Simulation summary

At the MACE-MPA-0 (machine-learned potential) level, Sr2Ga3Al4Si [P-4m2] shows a bulk modulus of 49 GPa.
According to r2SCAN+D4, Rb2LuInI6 (rubidium lutetium indium iodide) [Fm-3m] has a mean electronic relative permittivity of 3.863, a long-wavelength refractive index (mean over directions) of 1.966 and a birefringence (extraordinary less ordinary index) of 0.000.
At the r2SCAN level, Cd4SeTe3 [Pmm2] shows a volume of 33.5 Å³/atom.
At the HSEsol level, Ru6Zn4SiGe [C2/m] shows a volume of 12.9 Å³/atom.
At the GW (G₀W₀@PBEsol) level, KSe (dipotassium diselenide) [Immm] shows a calculated band gap of 2.95 eV.
At the PBEsol level, Ta5C2Ge2Sn [R3m] shows a lowest optical phonon at the zone centre (negative if imaginary) of -47.89 cm⁻¹.
According to HSE06, the La-Sc compound LaSc3 [P-6m2] has a density of states within about 0.2 eV of the Fermi level of 1.164 states/eV per atom, a mean Fermi velocity of 2.498 10⁵ m/s, a shear modulus (Hill average) of 22.49 GPa, a Young's modulus (Hill average) of 57.86 GPa, an elastic constant C11 of 75.09 GPa and an elastic constant C12 of 41.83 GPa.
At the PET-MAD-S 1.6 (machine-learned potential) level, AlBNAs [Pmm2] shows a volume of 12.0 Å³/atom.
At the PBEsol level, NbW2S4 [C2/m] (remark: without LO-TO splitting) shows a highest zone-center phonon frequency of 400 cm-1.
According to PET-OMat-S (machine-learned potential), L21 NbNi2Sn has a volume of 14.8 Å³/atom. As measured, NbNi2Sn (Fm-3m) has a volume of 14.58 Å³/atom (diffraction).
According to PBEsol, LuZrPSe [R3m] (on the lattice of ScZrPSe) has a phonon-limited resistivity at 300 K of 38.4 μΩ cm.
At the PET-OMat-S (machine-learned potential) level, SrPbCu2Sb2 (strontium lead copper antimonide) [P-3m1] shows a formation energy of -0.32 eV/atom.
At the PBEsol level, wurtzite BeO [P63mc] (+3.6% shear strain between [0001] and [1-100]) shows a calculated band gap of 7.37 eV. Experiment gives unstrained BeO (P63mc) a band gap of 10.6 eV.
At the PET-OMat-S (machine-learned potential) level, ZrNiGe (zirconium nickel germanide) [P4/nmm] shows a lowest optical phonon at the zone centre (negative if imaginary) of 109.7 cm⁻¹.
According to PBEsol, Ga3Al2P4Sb [R3m] has a volume of 21.8 Å³/atom.
According to WC, Be2Si2P3Sb [C2] (remark: doubtful: it includes the strain energy of another functional's geometry) has a formation energy of -0.23 eV/atom.
According to HLE17, Ba2ZrPdO6 (barium zirconium palladium oxide) [Fm-3m] (remark: doubtful) has a mean electron effective mass of 0.37 m_e.
At the LDA level, Sc6Sn2C (scandium tin carbide) [Fm-3m] shows a density of states within about 0.2 eV of the Fermi level of 0.964 states/eV per atom.
At the HSE06 level, HfTiSi [P4/nmm] (+2.4% uniaxial strain along [110], other dimensions held) shows a lowest optical phonon at the zone centre (negative if imaginary) of 103.0 cm⁻¹.
At the r2SCAN+rVV10 level, Hf2CrIn [P4/mmm] shows a calculated band gap of 0.00 eV.
According to PBEsol, MgPb2SnSe4 (magnesium lead tin selenide) [C2/m] (at 3 GPa) has a volume of 24.7 Å³/atom.
At the PET-OMAD-S (machine-learned potential) level, the Mo-Al compound MoAl [Pmma] shows a formation energy of -0.10 eV/atom.
At the PBEsol level, the Ba-Cu-Zn compound BaCuZn2 [R3m] shows a resistivity times mean free path, ρλ (mean over directions) of 13.25 10⁻¹⁶ Ω m², a resistivity times mean free path, ρλ (in the basal plane) of 11.44 10⁻¹⁶ Ω m², a resistivity times mean free path, ρλ (along c) of 19.38 10⁻¹⁶ Ω m² and a Poisson's ratio (Hill average) of 0.345.
At the AM05 level, VOsSb [F-43m] shows a volume of 18.1 Å³/atom.
At the OFR2 level, the Ba-Ga-Al compound Ba2GaAl7 [P-4m2] (remark: doubtful) shows a density of states within about 0.2 eV of the Fermi level of 0.209 states/eV per atom.
According to PBEsol, MgZnTe2 [P3m1] has a calculated smallest direct gap of 1.270 eV.
At the r2SCAN+D3(BJ) level, Ba2TiOS3 [Immm] (on the lattice of Ba2HfOS3) (remark: doubtful) shows a mean electronic relative permittivity of 7.000 and a long-wavelength refractive index (mean over directions) of 2.646.
At the HSEsol level, W6SiAs [Pm-3] (on the lattice of V6SiAs) shows a density of states within about 0.2 eV of the Fermi level of 0.292 states/eV per atom.
At the r2SCAN level, HfTiSn2C4 (hafnium titanium tin carbide) [P3m1] shows a static dielectric constant of 17.0.
At the AM05 level, SnCuGe (tin copper germanide) [F-43m] shows a volume of 19.5 Å³/atom.
According to BEEF-vdW, HfSnPtSe3S3 [P1] has a formation energy of -0.69 eV/atom.
According to MACE-MPA-0+D3(BJ) (machine-learned potential), SrPbO3 (strontium plumbate) [C2/m] has a volume of 16.6 Å³/atom. In the lab, SrPbO3 (Pnma) shows a volume of 14.54 Å³/atom (diffraction).